Simulation summary

| Crystal | Symmetry | System | Theory | Remark | Result | experiment |
|---|---|---|---|---|---|---|
| MgLi₂SiS₄ | I4̄2m, no. 121 | - | HSE06 | - | density 2.028 g cm⁻³; mean nearest-neighbor separation 2.243 Å; cell parameter a 5.383 Å; c lattice constant 10.99 Å; ⟨dNN⟩ (S site, 4-fold coordination) 2.354 Å | - |
| In2Ga2P3As | Pm | - | PBEsol | doubtful: the gap is so narrow that the bands may be inverted | average electron effective mass 0.05 m₀ | - |
| tungsten aluminum oxide (WAlO₄) | Immm, no. 71 | at p = 20 GPa | PET-MAD-S 1.6 (machine-learned potential) | - | V/N 9.4 Å^3/atom | WAlO4 (C2/m) at ambient pressure: volume 9.78 Å³/atom (diffraction) |
| Fe-Tl-Sn compound Fe₆TlSn | P4/mmm, no. 123 | ↑↓↑↓ spin stacking of (100) planes | BEEF-vdW | - | magnetization M 0.10 μB/atom | - |
| Sn2H2Cl4 | P21/c | - | G0W0+BSE | - | binding energy E_bind of the lowest momentum-direct exciton 0.977 eV; first bright exciton energy EX 4.679 eV; n(589 nm) with excitonic effects 1.941 | - |
| Y2AsTe | R-3m | - | TM | - | E_f -1.61 eV atom⁻¹ | - |
| Rh-Ni-Ru-Al compound Rh₃Ni₃Ru₂Al₈ | P4/mmm, no. 123 | - | r2SCAN | - | elastic stiffness coefficient c33 324.6 GPa; elastic stiffness coefficient c44 129.4 GPa; ν (Hill average) 0.278; longitudinal acoustic velocity (polycrystalline average) 6.821 km s⁻¹; vt (polycrystal) 3.784 km s⁻¹; elastic Debye temperature θD 537.8 K | - |
| Ba-Ga-Sn compound Ba₂GaSn₂ | Cmc2₁, no. 36 | constrained to the Ba₂GaBi₂ lattice | PBEsol | - | D(E) averaged from about 0.2 eV below to about 0.2 eV above EF 0.756 states/eV per atom | - |